Simulation summary

SrCaPb (F-43m); HSE06; calculated E_gap 1.02 eV
P3O2F11 (P1), no spin; r²SCAN+D4; calculated E_gap 7.05 eV
Sr2P2S6 (P21/c); HSE06; calculated E_gap 4.27 eV
Pb2ZnWO6 (lead zinc tungstate) (R3); HSE06; calculated E_gap 3.57 eV
Rb2BeF4 (Pnma); PBE0; calculated E_gap 9.68 eV
lithium scandium titanium oxide LiScTiO4 (P4322); r²SCAN; calculated E_gap 3.32 eV
lithium thallium oxide LiTlO2 (I41/amd); HSE06; calculated E_gap 1.24 eV
low-temperature monoclinic barium bismuthate (P21/c); r²SCAN; calculated E_gap 0.31 eV
LiAgIn2Po4 (Pc); HSE06; calculated E_gap 0.68 eV
TbScS3 (R32); HSE06 (remark: 4f levels left out); calculated E_gap 2.87 eV
monoclinic Cu2SiS3; HSE06; calculated E_gap 2.48 eV [measured: band gap = 2.56 eV (powder)]
TaBr2F2 (Pc); HSE06; calculated E_gap 1.87 eV
barium strontium oxide BaSr5O6 (Cmmm); HSE06; calculated E_gap 4.01 eV
Cs2WO4 (cesium tungstate) (C2/m); HSE06; calculated E_gap 6.31 eV
barium zinc sulfide BaZnS2 (Cmc21); HSEsol; calculated E_gap 2.76 eV
potassium sodium telluride K2Na4Te3 (I4/mmm); HSE06; calculated E_gap 2.78 eV
gadolinium tantalum carbide GdTaC2 (R-3m); r²SCAN; calculated E_gap 0.00 eV
strontium silver tantalum oxide SrAg2Ta2O7 (I4/mmm); HSE06; calculated E_gap 2.67 eV
yttrium rhodium silicide YRh3Si2 (Imma); r²SCAN; calculated E_gap 0.00 eV
LaLuIr4P4 (P4/mmm); r²SCAN; calculated E_gap 0.00 eV
SrZn(CO3)2 (I-42d); HSE06; calculated E_gap 6.18 eV
potassium tantalum selenide KTaSe3 (P63mc); HSE06; calculated E_gap 0.00 eV
KFeO2 (potassium ferrite) (Pnma); r²SCAN+U; calculated E_gap 3.53 eV
barium zinc phosphide BaZn2P2 (Pnma); PBE; calculated E_gap 0.43 eV